First-principles data

HfSn2SiO8 (C2/m) was studied in r2SCAN meta-GGA, where its mass per unit volume equals 7.197 g/cm^3, its average nearest-neighbor distance ⟨dNN⟩ equals 1.902 Å, its lattice parameter a equals 9.122 Å, its unit-cell parameter b equals 6.186 Å, its c equals 4.678 Å and its β (conventional cell) equals 90.51 degrees.
Within DFT (PBEsol), L12 NbRu3 (Pm-3m) (-1.6% biaxial strain in the (001) plane) is found to have a mass per unit volume of 11.69 g/cm^3, an average nearest-neighbor distance ⟨dNN⟩ of 2.679 Å, a shortest Nb–X distance (X in the first shell) of 2.679 Å, a longest Nb–neighbour distance in the first coordination sphere of 2.725 Å and a relative change in the (001) interplanar spacing of 1.798 %.
Within DFT (PBEsol), FeCoB2 (Imma) is found to have a mass per unit volume of 7.366 g/cm^3, an average nearest-neighbor distance ⟨dNN⟩ of 1.946 Å, a lattice parameter a of 2.880 Å, a unit-cell parameter b of 2.933 Å, a c of 14.56 Å and a ⟨d⟩ from the Co site to its 7 NNs of 2.104 Å.
ZrCuHg2 (F-43m) (+1% biaxial strain in the (001) plane) was studied in r2SCAN meta-GGA, where its mass per unit volume equals 12.29 g/cm^3, its average nearest-neighbor distance ⟨dNN⟩ equals 2.901 Å, its shortest Zr–X distance (X in the first shell) equals 2.901 Å, its longest Zr–neighbour distance in the first coordination sphere equals 2.901 Å and its relative change in the (001) interplanar spacing equals -1.757 %.
Au3InPd4 (P-3m1) was studied in DFT (PBEsol), where its mass per unit volume equals 12.47 g/cm^3, its average nearest-neighbor distance ⟨dNN⟩ equals 2.663 Å, its lattice parameter a equals 3.969 Å, its c equals 22.09 Å and its mean radius of the first coordination shell around the palladium site equals 2.767 Å.
Within rev-vdW-DF2, B4N3As (P-6m2) is found to have a mass per unit volume of 2.923 g/cm^3, an average nearest-neighbor distance ⟨dNN⟩ of 1.625 Å, a lattice parameter a of 2.814 Å, a c of 13.27 Å and a ⟨d⟩ from the As site to its 3 NNs of 1.625 Å.
Within DFT-LDA, SnSi2 (P3m1) is found to have a mass per unit volume of 4.018 g/cm^3, an average nearest-neighbor distance ⟨dNN⟩ of 2.445 Å, a lattice parameter a of 4.080 Å, a c of 20.06 Å and a ⟨d⟩ from the Sn site to its 4 NNs of 2.544 Å.
Within DFT (PBEsol), In6N5P (Cm) is found to have a mass per unit volume of 6.474 g/cm^3, an average nearest-neighbor distance ⟨dNN⟩ of 2.191 Å, a lattice parameter a of 13.39 Å, a unit-cell parameter b of 3.632 Å, a c of 8.647 Å and a β (conventional cell) of 105.5 degrees.
Within r2SCAN meta-GGA, Li3Bi (P63/mmc) is found to have a mass per unit volume of 4.804 g/cm^3, an average nearest-neighbor distance ⟨dNN⟩ of 2.837 Å, a lattice parameter a of 6.135 Å, a c of 4.873 Å and a ⟨d⟩ from the Li site to its 12 NNs of 3.057 Å. Experiment gives Li3Bi (Fm-3m) a density of 5.03 g/cm³ (X-ray density).
Within DFT (PBE), oP10-CrB4 is found to have a mass per unit volume of 4.302 g/cm^3, an average nearest-neighbor distance ⟨dNN⟩ of 1.794 Å, a lattice parameter a of 4.720 Å, a unit-cell parameter b of 5.469 Å, a c of 2.848 Å and a ⟨d⟩ from the Cr site to its 12 NNs of 2.172 Å. When it is measured, the density is 4.25 g/cm³ (orthorhombic) and a = 4.747, b = 5.48, c = 2.868 Å (single crystal, single-crystal X-ray diffraction, on the paper's own axes).
Within DFT (PBEsol), CoFe (R-3m) is found to have a mass per unit volume of 8.711 g/cm^3, an average nearest-neighbor distance ⟨dNN⟩ of 2.484 Å, a lattice parameter a of 2.499 Å, a c of 12.13 Å and a ⟨d⟩ from the Co site to its 12 NNs of 2.492 Å. Experiment gives CoFe (phase not stated) a density of 8.3 g/cm³ (Permendur, nominal 50% Co).
NbMo (R-3m) was studied in DFT-LDA, where its mass per unit volume equals 9.818 g/cm^3, its average nearest-neighbor distance ⟨dNN⟩ equals 2.735 Å, its lattice parameter a equals 8.995 Å and its c equals 5.470 Å.